| compound | symmetry | system | method | result | lab value |
|---|---|---|---|---|---|
| RbK3Se4 | C2 | - | HSE | theoretical minimum vertical gap between the valence and conduction bands 2.64 eV | - |
| rhombohedral HgCaO2 | R-3m, #166 | (01-12) surface plane | r²SCAN+rVV10 | surface energy per unit area 0.61 J/m2 | - |
| orthorhombic U2Tl2O7 | Imma, #74 | - | r²SCAN | density 8.55 g/cc; energy above the convex hull of competing phases -46 meV atom⁻¹; cohesion energy 5.85 eV atom⁻¹ | - |
| −1%-strained Pt/Ru(0001) surface at 1 Pa and 25 °C | - | - | PBE | energy of the most favorable exchange with the second layer 0.52 eV; E_act for O + H 0.66 eV; common logarithm of the cleaning duration in seconds -1.15 | - |
| CuInSe2, doped with 10^19.9 cm⁻³ Mg, grown at 950 °C with anion share 0.95 and copper share 1 | - | - | HSE (33% exact exchange) defect energies with mass action | log₁₀ of the valence-band hole concentration in cm⁻³ 19.83; log10 of the number of compensating elementary charges per cm³ 19.35; dopant supersaturation -0.257 eV | - |
| orthorhombic BaOHBr | Pnma, #62 | - | r²SCAN | theoretical minimum vertical gap between the valence and conduction bands 5.06 eV | - |
| trigonal TiCu2F6 | P-31m, #162 | - | r²SCAN+rVV10 | theoretical VBM–CBM gap 0.88 eV | - |
| Cs2SnBr2Cl4 | I4/mmm | - | the study of doping limits (r²SCAN+rVV10, against HSE06's band edges) | p-type doping limit above the VBM 0.31 eV; n-type doping limit (E_CBM − E_F) -0.64 eV | - |
| orthorhombic AgSe3I | Pmna, #53 | - | r²SCAN+rVV10 | formation enthalpy -0.12 eV atom⁻¹ | - |
| kyawthuite (BiSbO4) | C2/c | - | r²SCAN | self-trapping energy E_ST of a hole 0.41 eV; hole polaron level above the VBM 1.35 eV | - |
| monoclinic Ir2Ca2Si | C2/c, #15 | - | r²SCAN | formation enthalpy -0.81 eV atom⁻¹ | - |
| orthorhombic PtTa | Cmcm, #63 | - | GGA-PBE | density 18.51 g/cc; energy above the convex hull of competing phases 84 meV atom⁻¹; cohesion energy 7.39 eV atom⁻¹; D(E_F) 1.00 per eV per atom | - |
| SnS, doped with 10^20.5 cm⁻³ Na and 10^20.4 cm⁻³ Sb, grown at 700 °C with anion share 0.8 | - | - | HSE (33% exact exchange) defect energies in mass action | log₁₀ of the valence-band hole concentration in cm⁻³ 19.90; log10 of the solubility limit in cm⁻³ 20.56; dopant supersaturation -0.0574 eV | - |
| BeAl2O4 | P-3m1 | (11-21) surface | r²SCAN | surface energy per unit area 2.01 J/m2 | - |
| orthorhombic PdLi2O2 | Immm, #71 | - | r²SCAN | volume 10.3 A^3/atom | volume 10.41 Å³/atom (diffraction) |
| monoclinic NpAsTe | P2_1/m, #11 | - | r²SCAN | density 9.11 g/cc; energy above the convex hull of competing phases -65 meV atom⁻¹; cohesion energy 4.34 eV atom⁻¹; D(E_F) 0.23 per eV per atom | - |